Calculated properties

When triclinic VFeIrNi [P-1] is calculated with DFT (r2SCAN) (remark: doubtful), the total magnetic moment per atom is 0.44 Bohr magnetons per atom.
When MnFe2Al [Fm-3m] is calculated with hybrid DFT (HSE06) (remark: not the ground state), the total magnetic moment per atom is 2.53 Bohr magnetons per atom. Experiment gives it a saturation moment per atom of 0.3425 μB (2 K, spontaneous magnetization).
When trigonal CrGa2O4 [P-3m1] is calculated with rVV10, the total magnetic moment per atom is 0.48 Bohr magnetons per atom.
We ran DFT (r2SCAN) on orthorhombic BaTiMnBi2O [Pmmm] (remark: doubtful) and found that its total magnetic moment per atom is 0.52 Bohr magnetons per atom.
When monoclinic Mn2Fe2PdNi [P2/m] is calculated with hybrid DFT (HSE06), the total magnetic moment per atom is 2.64 Bohr magnetons per atom.
We ran r²SCAN+rVV10 on MgYFe4 [F-43m] and found that its total magnetic moment per atom is 1.53 Bohr magnetons per atom.
When cubic MnSi4 [Im-3m] is calculated with PBEsol+SOC, the total magnetic moment per atom is 0.19 Bohr magnetons per atom.
We ran TM on orthorhombic Co2AlSi [Immm] and found that its total magnetic moment per atom is 0.29 Bohr magnetons per atom.